B2 ScRu [Pm-3m, cubic] by r2SCAN+rVV10 → E_form -0.55 eV/atom; vs measured: formation enthalpy = -89 kJ/mol (powder, direct synthesis calorimetry)
rock-salt SrO [Fm-3m] by revPBE+D3 → E_form -2.82 eV/atom; vs measured: formation enthalpy = -592 kJ/mol (298 K, Kubaschewski thermochemical tables)